{"formula": "Mn2Ga5 intermetallic", "sg": "P4/mbm, no. 127", "experiment": "ordered moment 1.777 μB (for Mn, neutron diffraction)", "xc": "LDA", "density of states within about 0.4 eV of the Fermi level [states/eV per atom]": 0.508, "spin polarisation near the Fermi level [%]": -19.97, "largest spin moment on one atom [μB]": 1.957}
{"formula": "NaBaAgSnS4", "sg": "I-4, no. 82", "xc": "r2SCAN", "remark": "without LO-TO splitting", "highest zone-center phonon frequency [cm⁻¹]": 348}
{"formula": "WPt5 intermetallic", "sg": "P4/mmm, no. 123", "case": "on the lattice of CrPt5", "xc": "PBEsol", "bulk modulus [GPa]": 375}
{"formula": "LaTlS2 (lanthanum thallium sulfide)", "sg": "Imma, no. 74", "xc": "r2SCAN", "formation energy [eV per atom]": -1.65}
{"formula": "TiCu4Cd", "sg": "F-43m", "case": "on the lattice of ZrCu4Cd", "xc": "r2SCAN", "mean distance to the nearest neighbour [Å]": 2.613, "mean distance from the Ti site to its 16 nearest neighbours [Å]": 2.934}
{"formula": "CoIn2 intermetallic", "sg": "Fddd, no. 70", "case": "+1.5% uniaxial strain along [001]", "xc": "r2SCAN", "remark": "doubtful: the average over energy may be far from the value at the Fermi level itself, and can even change the other way", "density of states within about 0.4 eV of the Fermi level [states/eV per atom]": 0.866}
{"formula": "Y6As2SbBi3", "sg": "C2/m, no. 12", "xc": "HSE06", "remark": "doubtful: it includes the strain energy of another functional's geometry", "formation energy [eV per atom]": -1.39}
{"formula": "ScCsTe2O8", "sg": "P-3m1, no. 164", "xc": "r2SCAN", "volume [Å³ per atom]": 20.4}